We ran r2SCAN on BaCuScTeS2 (Cmcm) and found that its V/N is 25 Å³/atom.
We ran r2SCAN on PaNbO5 (Pnma) and found that its net magnetization is 0.0 μB/atom.
When GdCuO2 (Pnma) is calculated with r2SCAN, the net magnetization is 0.0 μB/atom.
We ran HSE06 on Na2ZnPbSn4 (Cc) and found that its computed minimum direct band gap is 0.76 eV.
We ran r2SCAN+rVV10 on BiZr3Te2 (P-62m) and found that its net magnetization is 0.0 μB/atom.
When Ruddlesden-Popper Sr3Mn2O7 is calculated with r2SCAN, the V/N is 12 Å³/atom.
We ran r2SCAN on chalcopyrite BeGeN2 (temperature: 300) and found that its r2SCAN-BTE phonon thermal conductivity at 300 K, maximised over all directions is 88.37 W m⁻¹ K⁻¹, its mean κ_lat at 300 K with no phonon–isotope scattering (r2SCAN phonon BTE) is 95.45 W m⁻¹ K⁻¹, its four-phonon contribution to the total scattering rate of heat-carrying phonons at 300 K (BTE, r2SCAN) is 1.2 %, its phonon mean free path at which the normalized cumulative κ_L reaches 0.5 (BTE with r2SCAN, T = 300 K) is 257.9 nm, its κ_ph,a (300 K, r2SCAN BTE) is 74.28 W m⁻¹ K⁻¹ and its lattice thermal cond. κ_latt ∥ b (T = 300 K, r2SCAN, Boltzmann eq.) is 74.28 W m⁻¹ K⁻¹.
When Ti3TaO8 (P-4m2) is calculated with r2SCAN, the transparency bandwidth above the lowest plasmon energy is 0.00 eV, the hyperbolic window width ΔE is 0.51 eV, the chroma in the L*a*b* color space is 8, the perceptual lightness L* is 39, the color coordinate a* is 0.00 and the b* is -8.
When a (10-11) slab of Cr3Tc2C4 (P6_3/mmc) (ISPIN = 1) is calculated with r2SCAN, the specific surface energy is 3.3 J m-2.
We ran HSE06 on Th3N4 (I-43d) and found that its minimum direct CB1–CB2 splitting near the CBM (HSE06, up to 5 eV) is 0.00 eV and its HSE06-calculated limited DOS effective mass of electrons is 0.99 m₀.
We ran r2SCAN on CrB3 (R-3m) and found that its net magnetization is 0.0 μB/atom.
We ran r2SCAN on a (001) slab of Ga2Ti2O7 (C2/m) and found that its specific surface energy is 0.7 J m-2.
When SiO2 (R32) is calculated with r2SCAN, the hydrostatic piezoelectric charge coefficient is 0.0 pC/N, the maximum shear piezoelectric coefficient is 1.7 pC/N and the maximum thickness-shear electromechanical coupling coefficient k² is 0.1 %.
When MoTe2 (R3m) (gap: HSE06, wavelength: 2000, thickness: 500) is calculated with r2SCAN with independent particles and HSE06's gap, at long wavelengths, the n(0) (IPA) is 4.06 and the independent-particle birefringence Δn in the long-wavelength limit is 0.546. Measurements on MoTe2 (2H, P63/mmc) find a refractive index of 3.3 (at 1550 nm, along c, spectroscopic ellipsometry). Measurements on MoTe2 (P63/mmc) find a size of the birefringence of 1.54 (roughly, negative, for light of 1,550 nm, by spectroscopic ellipsometry, on exfoliated multilayer flakes).
We ran r2SCAN+rVV10 on Si2S3 (R-3) and found that its computed bandgap energy is 2.7 eV.
We ran phonons alone in r2SCAN, at 300 K on Mg2HfB6 (P6/mmm) and found that its mean free path of conduction electrons at 300 K with the r2SCAN meta-GGA is 15.6 nm.
When GaAlSi2As2 (P6_3mc) is calculated with TASK, the computed offset of the lowest direct gap above the band gap from the TASK meta-GGA is 0.40 eV.
When antiperovskite K3OI is calculated with r2SCAN, the heat of formation is -1.4 eV/atom.
We ran r2SCAN+rVV10 on osarsite (OsAsS) and found that its V/N is 16 Å³/atom.
We ran PBEsol on ZnAl5 (P63/mmc) and found that its heat of formation is 0.0 eV/atom.
When Sr2AuTe (Cmcm) is calculated with r2SCAN+rVV10, from the Fermi surface, the directionally averaged Drude plasma energy is 2.89 eV.
We ran HSE06 on Ag2CuPSe4 (Pmn21) and found that its strongest IR peak position in HSE06 is 388 1/cm, its IR intensity of the strongest mode (HSE06) is 280 km/mol per formula unit, its summed intensity of all IR-active modes per unit volume with the HSE06 hybrid functional is 5.22 km/mol per Å³, its HSE06 IR intensity ratio I_max/ΣI is 28 % and its HSE06 maximum zone-center phonon frequency without the non-analytical term correction is 434 1/cm.
When Ga2Al7As9 (P6_3cm) is calculated with r2SCAN+rVV10, the V/N is 23 Å³/atom.
We ran r2SCAN on CaPr2YZn2 (P4/mmm) and found that its V/N is 29 Å³/atom.
We ran r2SCAN on Cs2K2PdPtC4 (P41212) and found that its computed bandgap energy is 1.5 eV.
When MgCdTe4 (R-3) is calculated with HSE06, the computed minimum direct band gap is 1.52 eV.
We ran HSE06+D3 on Bi2Te3 (Immm) and found that its net magnetization is 0.0 μB/atom.
When Cu3SiO4 (I-42m) is calculated with r2SCAN+U, the V/N is 11 Å³/atom.
We ran HSE06, without spin-orbit coupling on ScAlN2 (Pmc2_1) and found that its computed absorber energy bandgap (E_g) in the photodiode is 4.23 eV.
We ran PBEsol on the (103) surface of Li2HfPt2Ag (P4/mmm) and found that its workfunction is 3.9 eV.
We ran r2SCAN, from the optical spectrum on Mg5ZnGa2 (I4/mcm) and found that its free-carrier plasma energy is 5.69 eV.
We ran r2SCAN on TlCuCd2Sb2Se4S2 (I-4) and found that its net magnetization is 0.0 μB/atom.